Computed values

ordered Sn0.25Ge0.625Si0.125 (R3m, no. 160), (0001)-plane biaxial strain: -3%, cell clamped out of plane by LDA => calculated band gap 0.0 eV
FeBa2HgO4 (P4/mmm, no. 123) by MACE-MPA-0 (machine-learned potential) (remark: doubtful: it relaxed to a cell whose proportions differ from the given one's by over 8%) => volume 21 Å³/atom
Ni5Pt6Mn (P4/mmm, no. 123), (001) plane strained biaxially by +1% by PBE (remark: doubtful) => energy relative to the unstrained cell 1.629 meV/atom
wurtzite ZnO (P63mc), +2.4% uniaxial strain along [0001] by PBE => energy relative to the unstrained cell 3.089 meV/atom, uniaxial stress, positive in tension 3.647 GPa
BiSb3S6, free-standing 2D crystal by GLLB-SC => electron effective mass 0.24 m_e
Ti4WC2N3 (R3m) by GFN1-xTB (tight binding) => volume 9 Å³/atom
VReS2Te2 (P-6m2) by HSEsol => magnetic moment 0.2 μB/atom
beta-TaNO (P2_1/c, no. 14) by CHGNet 0.3.0 (machine-learned potential) => lowest optical phonon at the zone centre (negative if imaginary) 93.39 cm⁻¹
CoMnNi (P3m1) by PBEsol (remark: doubtful) => density of states within about 0.2 eV of the Fermi level 1.697 states/eV per atom, mean Fermi velocity 2.500 10⁵ m/s, Drude plasma energy (mean over directions) 5.997 eV, Drude plasma energy (in the basal plane) 6.500 eV, Drude plasma energy (along c) 4.836 eV, resistivity times mean free path, ρλ (mean over directions) 4.193 10⁻¹⁶ Ω m²
B2 AlNi (Pm-3m, no. 221) by PBE => volume 12 Å³/atom [measured: volume = 11.96 Å³/atom (diffraction)]
W2Se3Te (P-3m1) by LDA => calculated smallest direct gap 1.214 eV
CrNb2P (C2, no. 5) by PBE => lattice constant a 13.98 Å, lattice constant b 4.934 Å, lattice constant c 9.890 Å, β of the conventional cell 134.9 °
AgInPBr (P2/m), at 6 GPa by PBEsol+D3(BJ) => density of states within about 0.4 eV of the Fermi level 0.268 states/eV per atom
GeSi2C2 (R3m), at 3 GPa by LDA => volume 12 Å³/atom
ReWO6 (P4/mmm, no. 123) by LAK => volume 14 Å³/atom
NbP (Pnma, no. 62), (100) plane strained biaxially by +2.4% by PBEsol => calculated band gap 0.0 eV [measured: unstrained NbP (non-centrosymmetric tetragonal, I41md): band gap = 0 eV (metallic, no gap)]
FeNi (Pm-3m, no. 221) by RPBE => volume 12 Å³/atom [measured: FeNi (P4/mmm): volume = 11.49 Å³/atom (diffraction)]
ordered Sn0.25Si0.75O2 (P2/m, no. 10), under uniaxial strain of -0.75% in the [001] direction by r2SCAN => electron effective mass 0.44 m_e
Cs2CuGaCl6 (P-3m1) by LDA => electron effective mass 0.74 m_e
Sn3GeO8 (Pmmm), +1.5% shear strain between [001] and [010] by PBE => hole mass (harmonic mean over directions) 1.812 m_e, energy relative to the unstrained cell 0.316 meV/atom, shear stress 0.578 GPa
B5P4Sb (Imm2) by GFN1-xTB (tight binding) (remark: without LO-TO splitting) => highest zone-center phonon 770 cm-1
Zr2SiPb (Pmn2_1, no. 31), under uniaxial strain of -2% in the [010] direction by MACE-MPA-0 (machine-learned potential) => energy relative to the unstrained cell 2.070 meV/atom, uniaxial stress, positive in tension -1.608 GPa
AlIn5N3As3 (Cm, no. 8), under uniaxial strain of +2.25% in the [010] direction by PBE => volume 21 Å³/atom
ordered In0.5Sc0.5N (P3m1, no. 156), (0001) plane strained biaxially by -1% by PBEsol => energy relative to the unstrained cell 2.086 meV/atom, mean in-plane stress, positive in tension -2.195 GPa